Simulation summary

At the PBE+D3(BJ) level, a (110) film of InSb (about 12 Å thick, with As for the outermost Sb) shows an ionization potential of 4.55 eV.
According to hybrid DFT (HSE06), a sheet of Bi6Te6Se2S has an ionization potential of 5.85 eV.
According to DFT (PBE), the (100) surface of SrBiO2I in Cmcm (5.9 Å film) has an ionization potential of 6.08 eV.
According to DFT (PBE), tetragonal sodium tetrathiostannate(001) surface in P4̄2₁c, no. 114 (d_slab = 13.9 Å) has an ionization potential of 5.64 eV.
According to TPSS, B3 aluminum antimonide(110) surface (d_slab = 4.4 Å) has an ionization potential of 5.17 eV. Experiment gives it an ionisation energy of 5.22 eV (single crystal, (110) face, 2e+17 carriers per cm³, 300 K, p-type, photoemission threshold).
According to PBE0@PBE, a slab cut parallel to the (112̄0) plane of BAlN₂ (approximately 9 Å thick, indexed in the ordered unit cell, with Sb on the outermost Al sites) has an ionization potential of 6.09 eV.
According to DFT (r2SCAN), the (11-20) surface of CdHg2Te3 in P3m1 (9.2 Å film) has an ionization potential of 5.27 eV.
According to DFT (LDA), rhombohedral CaGa₂Sb₂(112̄0) surface in R3̄m, no. 166 (d_slab = 4.4 Å) has an ionization potential of 4.44 eV.
According to revPBE+D3(BJ), trigonal AlB₃N₄(112̄0) surface in P3m1, no. 156 (d_slab = 4.1 Å) has an ionization potential of 5.14 eV.
According to HSE06@PBE, cubic lithium iodide(001) surface in Fm3̄m, no. 225 (d_slab = 14.8 Å) has an ionization potential of 6.56 eV. Experiment gives LiI (Fm-3m) an ionisation energy of 7.3 eV (photoemission threshold).
According to DFT (PBEsol), the (11-20) surface of CuPt-ordered InGaAs2 in R3m (10.4 Å film) has an ionization potential of 4.90 eV.
According to DFT (PBE), trigonal Ga₃PAs₂(112̄0) surface in P3m1, no. 156 (d_slab = 7.9 Å) has an ionization potential of 5.11 eV.
According to DFT (PBEsol), α-PbO2-type titanium dioxide(001) surface (d_slab = 9.8 Å) has an ionization potential of 7.02 eV. As measured, TiO2 (P42/mnm) has an ionisation energy of 7.57 eV (single crystal, (001) face, UPS work function plus XPS valence-band edge).
According to HSE06@PBE, trigonal ordered Mg₀.₅Zn₀.₅O(112̄0) surface in P3m1, no. 156 (d_slab = 6.5 Å) has an ionization potential of 7.27 eV.
According to PBE+D3(BJ), a two-dimensional (2D) nanosheet of monoclinic ordered BiSbSe₀.₅Te₂.₅ in Pm, no. 6 (layer count 2) (remark: doubtful) has an ionization potential of 4.96 eV.
According to hybrid DFT (HSE06), trigonal ordered Al₀.₅In₀.₅CuO₂(112̄0) surface in P3̄m1, no. 164 (d_slab = 7.8 Å) has an ionization potential of 5.24 eV.
At the hybrid DFT (HSE06) level, a (11-20) film of CdHgTe2 (about 9 Å thick ({110} on the underlying cubic axes)) shows an ionization potential of 5.51 eV.
According to vdW-DF2, a two-dimensional (2D) nanosheet of rhombohedral boron nitride (1 monolayer) has an ionization potential of 6.07 eV.
According to SCAN, a neutral Se-on-S antisite defect (Se_S) in a sheet of B₆C₃SeS₂ (periodic cell with 36 atoms) (remark: doubtful) has an ionization potential of 4.71 eV.
At the WC level, trigonal Sn₂SiGe₃(112̄0) surface in P3m1, no. 156 (slab thickness 8.5 Å, H-passivated) shows an ionization potential of 4.49 eV.
According to DFT (PBE), a slab cut parallel to the (100) plane of silica (slab thickness of about 8 Å) has an ionization potential of 7.99 eV.
At the DFT (PBEsol) level, a neutral Cl vacancy (V_Cl) in a sheet of Cu₂WP₂Cl₂ (periodic cell with 28 atoms) (remark: doubtful) shows an ionization potential of 4.71 eV.
According to r²SCAN+D3(BJ)-ATM, rhombohedral lanthanum yttrium oxide(101̄0) surface in R32, no. 155 (d_slab = 3.5 Å) has an ionization potential of 5.11 eV.
At the DFT (PBEsol) level, orthorhombic ordered Cs₀.₅Rb₀.₅O(100) surface in Imm2, no. 44 (d_slab = 10.5 Å) shows an ionization potential of 2.04 eV.
At the DFT (PBE) level, the (11-20) surface of HfZr2S6 in P-3m1 (9.3 Å film) shows an ionization potential of 5.07 eV.
According to DFT (PBEsol), rhombohedral Hg₂AsI(112̄0) surface in R3m, no. 160 (d_slab = 6.8 Å) has an ionization potential of 5.53 eV.
At the r²SCAN+D4 level, 3C-silicon carbide(110) surface (slab thickness 15.4 Å, H-passivated) shows an ionization potential of 5.28 eV.
At the PBE+D3 level, monoclinic AlB₃N₂P₂(010) surface in Cm, no. 8 (d_slab = 4.6 Å) shows an ionization potential of 5.47 eV.
According to DFT (PBE), monoclinic KSb(010) surface in P2₁/c, no. 14 (d_slab = 7.1 Å) has an ionization potential of 3.13 eV.
At the DFT (PBEsol) level, the (10-10) surface of GaSc2N3 in P-3m1 (8.2 Å film) shows an ionization potential of 4.30 eV.
At the HSE06@PBE level, a two-dimensional (2D) nanosheet of Y₂Te₂S shows an ionization potential of 6.11 eV.
At the HSE06@PBE level, a slab cut parallel to the (112̄0) plane of ordered Cd₀.₅Zn₀.₅S (approximately 8 Å thick, indexed in the ordered unit cell, with Te on the outermost S sites) shows an ionization potential of 6.46 eV.